Computed values

formula  space group  functional  volume in a learned potential, at its own relaxed structure [Å³ per atom]  formation energy in a learned potential, at its own relaxed structures [eV per atom]  energy above rivals in a learned potential, at its own relaxed structures [meV per atom]  measured
Ba1 H5 Na2 Rb1  Imm2, no. 44  the learned potential PET-MAD, at its own relaxed structure and not DFT's  19.11  -0.334  70  -
CaMg2Al20  P4/nmm  the learned potential PET-MAD, at its own relaxed structure and not DFT's  17.32  -0.015  36  -
CsLiTl2O4  R-3m  the learned potential PET-MAD, at its own relaxed structure and not DFT's  14.96  -1.133  61  -
Al8 Re4 Sc1  I4/mmm, no. 139  the learned potential PET-MAD, at its own relaxed structure and not DFT's  14.87  -0.319  76  -
Cs1 N5 Y1 Zr3  P6₃mc, no. 186  the learned potential PET-MAD, at its own relaxed structure and not DFT's  14.75  -1.647  42  -
ilmenite-type lithium metaniobate  -  the learned potential PET-MAD, at its own relaxed structure and not DFT's  11.07  -2.768  35  volume 11.26 Å³/atom (diffraction); LiNbO3 (R3c): formation enthalpy -1338 kJ/mol
Si4 Ti3 W1 Y4  P4̄2m, no. 111  the learned potential PET-MAD, at its own relaxed structure and not DFT's  20.24  -0.684  46  -
As2 Cu3 Sc1  P3̄m1, no. 164  the learned potential PET-MAD, at its own relaxed structure and not DFT's  15.09  -0.482  51  -